[r2SCAN meta-GGA] Ga3AlN4 (space group P3m1), (0001) biaxial strain, ε = +2.4%: volume = 11.6 Å³ per atom
[r2SCAN meta-GGA] YN (space group P63/mmc): volume = 17.2 Å³ per atom; vs observed: YN (Fm-3m): volume 14.65 Å³/atom (diffraction)
[MACE-MPA-0+D3(BJ) (machine-learned potential)] Cd3Mg2Se2Te3 (space group R3m): volume = 31.8 Å³ per atom
[HSE06 hybrid DFT] beta-elemental tin, under uniaxial strain of +1% in the [001] direction: volume = 27.5 Å³ per atom; vs observed: unstrained Sn (I41/amd): volume 27.05 Å³/atom (diffraction)